DFT results

formula & symmetry & system & experiment & theory & magnetization M [Bohr magnetons per atom] \\
\hline
orthorhombic MnCoPd2 & Pmmm & uniaxial strain ε = +0.5% along [001] & - & GGA-PBE & 1.6 \\
Sr3Ni4Ga4 & I-43m & - & - & GGA-PBE & 0.0 \\
orthorhombic MnFeNi2P2 & Pmn2_1 & - & - & GGA-PBEsol & 0.5 \\
FeCoPtNi & Pmmm & +1% biaxial strain in the (001) plane & unstrained FeCoPtNi (alloy, Fm-3m): saturation moment per atom 1.452 μB (50 K, isothermal magnetization) & GGA-PBEsol & 1.4 \\